Simulation summary

formula & symmetry & case & theory & remark & result & experiment \\
\hline
CdHfO3 & Cm & - & DFT (PBE) & - & lattice constant a 13.88 Å; cell length b 3.305 Å; c-axis length 5.621 Å & - \\
fcc Ir & Fm-3m & - & DFT (r2SCAN) & - & D(E) averaged from about 0.4 eV below to about 0.4 eV above E_F 0.849 states/eV per atom & - \\
Mg2SnO4 & Pbam & (010) surface, 9.8 Å film & PBE0@PBE & - & calculated lowest direct bandgap 5.613 eV & - \\
rhombohedral Si4CGe3 & R3m, No. 160 & - & GFN1-xTB (tight binding) & - & D(E) averaged from about 0.4 eV below to about 0.4 eV above E_F 0.090 states/eV per atom & - \\
sinoite (disilicon dinitride oxide) & - & (010) surface plane, t_film = 8.2 Å & DFT-LDA & - & calculated lowest direct bandgap 3.073 eV & - \\
scotlandite (lead sulfite) & - & (010) surface plane, t_film = 8.0 Å & HSE06@PBE & - & electron affinity 3.1 eV & - \\
CdZn2O3 & P63mc & - & HSE06@PBE & - & calculated max. energy gap near E_F 1.656 eV; calculated occupied-unoccupied gap 1.656 eV & - \\
hexagonal Ti7Nb3Si6 & P-62m, No. 189 & hafnium replacing titanium (Hf_Ti) (15-fold site), on 1 of 14 sublattice sites & LAK & - & D(E) averaged from about 0.4 eV below to about 0.4 eV above E_F 0.717 states/eV per atom & - \\
rhombohedral ordered Rb0.5K0.5H & R-3m, No. 166 & neutral hydrogen interstitial (H_i), supercell size: 28 atoms, reference: pure elements & DFT-LDA & doubtful: it includes the strain energy of another functional's geometry & E_f 1.0 eV & - \\
monoclinic Ta4W2CN5 & Pm, No. 6 & sulfur replacing nitrogen (S_N) (site 5 of 5), on 1 of 10 sublattice sites & DFT (PBEsol) & - & D(E) averaged from about 0.4 eV below to about 0.4 eV above E_F 0.318 states/eV per atom & - \\
cubic magnesium stannide(111) surface & - & t_film = 15.6 Å & optB88-vdW & - & ionization energy 3.0 eV & - \\
monoclinic ordered Ta0.25Nb0.75Se2 & P2/m, No. 10 & neutral selenium vacancy (V_Se) (site 4 of 4), simulation box of 24 atoms & DFT (PBE) & - & D(E) averaged from about 0.4 eV below to about 0.4 eV above E_F 0.623 states/eV per atom & - \\
monoclinic Pd2IrNiSi8 & P2/m, No. 10 & - & LAK & doubtful: it includes the strain energy of another functional's geometry & heat of formation -0.1 eV per atom & - \\
hcp Ni & P63/mmc & (0001) surface, 4.1 Å film & DFT (PBE) & doubtful & D(E) averaged from about 0.2 eV below to about 0.2 eV above E_F 1.922 states/eV per atom & - \\
triclinic MgP2Mo2O10 & P1, No. 1 & neutral phosphorus vacancy (V_P) (site 1 of 2), supercell size: 30 atoms, reference: pure elements & DFT (PBE) & - & E_f 1.7 eV & - \\
tetragonal LaSc & P4/mmm, No. 123 & - & DFT (PBEsol) & - & compression modulus 39 GPa & - \\
fluorite-type titanium hydride(111) surface & - & t_film = 7.7 Å & DFT (PBE) & - & slab thickness between the outermost nuclei 6.868 Å; minimum distance between any two atoms 1.907 Å & - \\
chalcopyrite zinc germanium phosphide(110) surface & I-42d, No. 122 & t_film = 3.9 Å & r2SCAN+D3(BJ) & - & calculated band gap 1.5 eV & bulk ZnGeP2 (I-42d): band gap 2.0 eV (single crystal, absorption edge and electroreflectance) \\
RuIrCo & P3m1 & neutral Ru-on-Co antisite, 27-atom cell & DFT (r2SCAN) & - & D(E) averaged from about 0.4 eV below to about 0.4 eV above E_F 1.038 states/eV per atom; spin polarization ratio near the Fermi energy -15.01 %; largest local spin magnetic moment μ_spin 1.770 μ_B & - \\
orthorhombic ordered W0.5Mo0.5O2 & Cmmm, No. 65 & - & PET-OMAD-S (machine-learned potential) & without LO-TO splitting & highest phonon wavenumber at q = 0 (without LO–TO splitting) 755 cm^-1 & - \\
ferroelectric sodium nitrite(100) surface & - & t_film = 5.3 Å & PET-OMat-S+D3(BJ) (machine-learned potential) & - & surface energy γ 0.3 J m⁻² & - \\
B6C3SeS2 & - & tellurium replacing sulfur (Te_S) in a sheet, on 1 of 6 sublattice sites & DFT (PBE) & doubtful & ionization energy 4.5 eV & - \\
2H-tungsten diselenide & - & neutral tungsten interstitial (W_i), in the selenium-rich limit, using a cell of 24 atoms & SevenNet-0 (machine-learned potential) & doubtful: it includes the strain energy of another functional's geometry & E_f 6.9 eV & - \\
InTe & Fm-3m & neutral In vacancy, 32-atom cell & DFT (PBE) & - & D(E) averaged from about 0.4 eV below to about 0.4 eV above E_F 0.403 states/eV per atom & - \\